First-principles data

With r2SCAN, we obtain for SrHfN2 (P4/nmm) (at 300 K) a frequency below which phonons contribute 50% of κ_L of 75 cm⁻¹ and a frequency below which phonons contribute 90% of κ_L of 415 cm⁻¹.
With r2SCAN, we obtain for Ba2AlH7 (#15) a cell volume per atom of 14.1 Å³/atom. Experiment gives Ba2AlH7 (C2/c) a volume of 14.09 Å³/atom (diffraction).
With r2SCAN, we obtain for IrAsTe (P213) a vibrational free energy at 50 K of 33 meV atom⁻¹, a vibrational free energy at 100 K of 30 meV atom⁻¹, a vibrational free energy at 200 K of 13 meV atom⁻¹, a vibrational free energy at 298 K of -14 meV atom⁻¹, a vibrational free energy at 600 K of -141 meV atom⁻¹ and a vibrational free energy at 1000 K of -368 meV atom⁻¹.
With r²SCAN and r²SCAN+rVV10, we obtain for WO(SO4)2 (P21/c) a highest polar LO phonon frequency of 1436 cm⁻¹.
With r²SCAN+U, we obtain for Y2NiTiO6 (#14) an average self-force constant of Y of 219 N/m, an average self-force constant of Ni of 201 N/m, an average self-force constant of Ti of 357 N/m and an average self-force constant of O of 190 N/m.
With HSE06 + SOC, we obtain for In2Te2S (Imm2) a σ_a/τ (undoped, 900 K) of 0.00013 ×10¹⁸ per Ω m s, a relaxation-time-normalized electrical conductivity of the undoped crystal parallel to the b axis at 900 K of 0.00020 ×10¹⁸ per Ω m s and an undoped electrical conductivity over relaxation time along the c axis at 900 K of 0.00011 ×10¹⁸ per Ω m s.
With r²SCAN+rVV10, we obtain for BaSnS2 (P21/c) (at 300 K) a lattice contribution to the thermal conductivity parallel to a of 1.7 W/m·K, a lattice thermal conductivity κ_l in the b direction of 0.81 W/m·K and a LTC along the c-axis of 1.5 W/m·K.
Calculations on Sr4MgSi2N6 (#70) (at 300 K) with r2SCAN yield a κ-weighted median phonon group velocity for transport along the least conductive direction of 2.0 km s⁻¹ and a median phonon lifetime (heat-carrying modes, minimum-κ direction) of 4.7 ps.